Within r2SCAN+rVV10, a neutral Al-on-Fe antisite in TaRuFeAl [F-43m] (32-atom cell) (remark: doubtful: the moment doesn't fit the electron count, so bands are partly filled on this k-mesh) is found to have a total spin magnetic moment of the cell of 0.778 μ_B and a maximum atom-resolved spin moment of 0.368 μ_B.
Within SevenNet-l3i5 (machine-learned potential), C1b MnAuSb is found to have a volume of 22.5 A^3/atom. In the lab, it shows a volume of 21.58 Å³/atom (diffraction).
Within HLE16, the ordered In₀.₂Ga₀.₈Sb (100) surface [Imm2] (8.8 Å thick film) is found to have a calculated smallest direct gap of 1.210 eV.
Within r2SCAN+rVV10, the (001) surface plane of Hf₃N₄ (hafnium(IV) nitride) [C2/m] (5.4 Å thick film) is found to have a calculated smallest direct gap of 2.414 eV. In experiments on bulk Hf3N4 (I-43d), the band gap is 1.8 eV (at an unstated temperature, by x-ray absorption and emission).
The Co(Nb) defect (12-fold site) in Nb₅Se₄ [I4/m] (site fraction 1/15) was studied in DFT-LDA, where its DOS near E_F (about ±0.4 eV) equals 0.636 states/eV per atom, its spin polarization P close to the Fermi level equals -2.19 %, its total spin magnetic moment of the cell equals 0.150 μ_B and its maximum atom-resolved spin moment equals 0.166 μ_B.
The neutral Cu(In) defect in TiCu₉In₂ [C2/m] (relative to the pure elements, supercell of 36 atoms) was studied in DFT-LDA (remark: doubtful: it includes the strain energy of another functional's geometry), where its energy of formation equals 0.76 eV.
Within r2SCAN+SOC, the Ga(Zn) defect in Y₂CuZnAs₂O₂ [P4̄m2] (site fraction 1/4) (remark: doubtful: it includes the strain energy of another functional's geometry) is found to have an energy of substitution of -0.13 eV.
The neutral Te(Hg) defect in Cd₂HgTe₃ [P4̄m2] (24-atom host supercell) was studied in r2SCAN meta-GGA, where its mean outward displacement of first-shell atoms from the defect site equals 0.132 Å and its largest host-atom relaxation distance equals 0.638 Å.
Within HSE06 hybrid DFT, the neutral Ge(I) defect (next to 1 Ge and 2 Sr) in a sheet of SrGe₂I₆ (relative to the pure elements, supercell of 27 atoms) (remark: doubtful: it includes the strain energy of another functional's geometry) is found to have an energy of formation of 4.25 eV.
Zn substituting for In (site 1 of 3) in CoIn6 [P4/mmm] (1 in 24) was studied in r2SCAN+SOC, where its energy of substitution equals 0.26 eV.
Within DFT (PBEsol), the (010) surface of InSb3Se6 [P21/m] (6.1 Å film) is found to have an electron affinity of 4.44 eV.
Within BEEF-vdW, Mg2YCu2Ge2 [R-3m] is found to have a calculated band gap of 0.00 eV.
CoNiCu₃ [I4mm] was studied in PET-OMat-S (machine-learned potential), where its formation energy from the elements equals 0.04 eV per atom.
The Ge(In) defect in InGaAl₂Sb₄ [P4̄2m] (site fraction 1/6) was studied in SevenNet-0 (machine-learned potential), where its energy of substitution equals 0.32 eV.
The W(Pt) defect in Ba₂CoPtO₆ [I4/mmm] (site fraction 1/4) was studied in DFT (PBEsol) (remark: not the ground state), where its a-axis lattice constant equals 5.635 Å, its unit cell dimension c equals 7.969 Å, its average nearest-neighbor distance at the 6-coordinate dopant site equals 1.923 Å and its change in average atomic volume equals 0.380 %.
The neutral V(Pd) defect (site 1 of 4) in Pd₉Al₂Bi [P4/mmm] (relative to the pure elements, supercell of 48 atoms) was studied in DFT (PBEsol), where its energy of formation equals 0.75 eV.